Simulation summary

crystal	space group	theory	calculated energy gap including spin-orbit interaction [eV]	expt.
Ni4Rh7Ir	No. 2	r2SCAN meta-GGA	0.00	-
ThPS	P4/nmm	HSE06 hybrid DFT	0.00	band gap 0 eV (metallic, no gap)
FeNi4Ir	No. 65	r2SCAN meta-GGA	0.00	-
ordered Ta0.5Nb0.5P	No. 44	r2SCAN meta-GGA	0.00	-
Fe6IrSi	P4/mmm	r2SCAN meta-GGA	0.00	-
UCoSiC	No. 129	r2SCAN meta-GGA	0.00	-
MgSn3Se4	No. 166	HSE06 hybrid DFT	0.00	-
LaCu2Sb2	No. 63	r2SCAN meta-GGA	0.00	-